Computed values

formula  space group  case  theory  remark  result  lab value
NbO6Pb2Ti  No. 123  [100], [001] shear strain component = +3%  PBEsol  -  density of states within about 0.2 eV of the Fermi level 0.239 states/eV per atom  -
zinc-blende GaN  No. 216  -  PBE  -  Poisson's ratio (Hill average) 0.253; Vickers hardness (empirical estimate) 15.35 GPa; longitudinal speed of sound in a polycrystal 7.222 km/s; transverse speed of sound in a polycrystal 4.153 km/s; elastic Debye temperature 603.2 K  Knoop hardness = 1830 kgf/mm² (zincblende); GaN (P63mc): Poisson's ratio = 0.18 (single crystal, 298 K), transverse speed of sound = 4.44 km/s (from the single-crystal elastic constants), Debye temperature = 600 K (298 K); GaN (wurtzite, P63mc): longitudinal speed of sound = 8 km/s
CsCl-type AlCo  -  -  PBEsol  -  volume 11.3 Å³/atom  -
LiNbO3  C2/m  -  HSE06@PBE  -  calculated band gap 5.61 eV  LiNbO3 (R3c): band gap = 4.19 eV (ultraviolet reflectivity)
In4TeSe2S  P3m1  -  PET-OMat-S+D3(BJ) (machine-learned potential)  without LO-TO splitting  top optical phonon 252 cm-1  -
HfPdSe4  No. 10  (100)-plane biaxial strain: +3%, cell clamped out of plane  rev-vdW-DF2  -  energy relative to the unstrained cell 14.25 meV/atom; mean in-plane stress, positive in tension 3.288 GPa  -
BaCuTeF  P4/nmm  -  WC  -  calculated band gap 1.01 eV  band gap = 2.3 eV
BiBrInP  -  nanosheet, ε_biax = +4% in plane  PBE  -  lowest optical phonon at the zone centre (negative if imaginary) 47.11 cm⁻¹  -
Ca6N2SiSn  No. 225  -  PBEsol  -  lowest optical phonon at the zone centre (negative if imaginary) 65.52 cm⁻¹  -
ordered Si0.5Ge0.5  No. 194  -  PBE  -  density of states within about 0.2 eV of the Fermi level 0.367 states/eV per atom; mean Fermi velocity 11.36 10⁵ m/s; shear modulus (Hill average) 26.96 GPa; Young's modulus (Hill average) 71.76 GPa; energy relative to the P-3m1 structure 337.2 meV/atom; Poisson's ratio (Hill average) 0.331  -
Co2Fe3Ni  No. 164  (0001)-plane biaxial strain: +2.25%, cell clamped out of plane  PBEsol  -  net moment 2.06 μB/atom  -
alpha-N4Si3  -  -  PBE  -  volume 10.8 Å³/atom  volume = 10.49 Å³/atom (diffraction)
MnO6Pb2Ti  No. 123  (001) biaxial strain, ε = +2%  PBE  -  strain normal to the (001) plane -1.570 %  -
Te-I  -  uniaxial strain ∥ [11-20]: -2%  PBE+D3  doubtful: so small a gap may close between the k-points  calculated band gap 0.09 eV  unstrained Te (P3121): band gap = 0.33 eV
CoNiSi2  No. 31  [001], [010] shear strain component = +3.38%  GFN1-xTB (tight binding)  -  energy relative to the unstrained cell 4.514 meV/atom; shear stress 3.256 GPa  -
Ag2As2S3Te3  No. 8  (001)-plane biaxial strain: +1%, cell clamped out of plane  PBEsol  -  density of states within about 0.2 eV of the Fermi level 0.340 states/eV per atom  -